Simulation summary

With PET-OMat-S (machine-learned potential), we obtain for In2Cu2NiAgZr2 (P-4m2) an atomic volume of 17.2 Å3/atom.
Calculations on SiP (C2/m) with r²SCAN+D3(BJ) yield an atomic volume of 20.4 Å3/atom. In experiments on SiP (Cmc21), the volume is 20.64 Å³/atom (293 K, diffraction).
Calculations on PtSnTe4 (Imma) with r2SCAN yield a ρ of 7.149 g/cm3, an average nearest-neighbour interatomic distance of 2.747 Å, an a of 8.071 Å, a unit-cell parameter b of 8.304 Å, a lattice constant c of 11.43 Å and a mean Te-site bond distance (CN = 3) of 2.825 Å.
Calculations on La2Ni4CuSi3 (P-4m2) with LDA+SOC yield a D(E) averaged from about 0.2 eV below to about 0.2 eV above E_F of 0.720 states/eV per atom.